DFT results

r2SCAN predicts that a 2D sheet of TiSnS₄ (C2/m) (number of layers: 1) has an electron affinity (EA) of 6.36 eV. r2SCAN gives the (112̄0) surface plane of Cu₄Al₃ (R3̄m) (6.7 Å thick layer) an electron work function of 4.33 eV. PET-OMat-S (machine-learned potential) gives the (100) surface of TaSiAs (P4/nmm) (8.7 Å film) a specific surface energy of 1.93 J m-2. HSE06@PBE gives SnSi₂ (I4̄m2) a calculated direct band gap of 0.826 eV. r2SCAN gives substitutional germanium on the aluminum site (site 1 of 3) in YAl₃O₆ (R3) (8.33% Ge doping) a cell parameter a of 5.051 angstrom, a unit cell dimension c of 13.33 angstrom, a ⟨dNN⟩ (dopant site, 6-fold coordination) of 2.068 angstrom and a relative variation of the volume per atom of 2.404 %. r²SCAN+D3(BJ)-ATM gives a sheet of TiSnS2Se2 (Pm) (2 layers) (remark: doubtful) an electron work function of 6.10 eV. HSE06 gives Sb₃AsTa₄O₁₆ (P2) (remark: doubtful: it includes the strain energy of another functional's geometry) a mixing energy relative to AsTaO₄ and SbTaO₄ in the Pnna structure of -0.826 meV/atom. HSE06@PBE gives the (001) surface of InGaAlN3 (P21) (9.8 Å film) an electron affinity (EA) of 4.16 eV. BLYP predicts that GeBi₂Te₄ (R3̄m) has a calculated maximum gap around the Fermi energy of 0.586 eV and a calculated highest occupied to lowest unoccupied eigenvalue gap of 0.586 eV. As measured, it has a band gap of 0.18 eV. PW91 gives the (0001) surface of Fe2Mn (P-3m1) (6.0 Å film) (remark: not the ground state; doubtful) a magnetization M of 0.00 μ_B/atom. PBE+D3(BJ) predicts that the (100) surface plane of SnGeO₄ (P4̄2₁m) (4.7 Å thick layer) has an IP of 8.35 eV. r²SCAN+SOC gives MoAs (P63/mmc) a mean density of states in a window of roughly ±0.4 eV centred on EF of 0.453 states/eV per atom. optB88-vdW gives the (010) surface plane of PdSeS (Pca2₁) (11.4 Å thick layer) (remark: doubtful: the gap is so narrow that the bands may be crossed or inverted) a calculated direct band gap of 0.177 eV. Measurements on bulk PdSeS (alloy, Pbca) find a band gap of 0.65 eV. LDA gives TiNbS₄ (P1̄) a mean density of states in a window of roughly ±0.4 eV centred on EF of 0.434 states/eV per atom. PBE predicts that HfMoZrTi2N5 (Cm) (remark: doubtful: it includes the strain energy of another functional's geometry) has a ΔEf of -1.64 eV/atom. WC gives a thin (110)-oriented layer of PdNi (roughly 9 Å in thickness, corresponding to a {100} face of the cubic parent) a magnetization M of 0.54 μ_B/atom.